C5H11N2O5P (P-1): calculated and measured properties

Volume: calculated: r²SCAN+rVV10 8.93 Å³/atom | experiment: 9.31 Å³/atom (120 K, diffraction)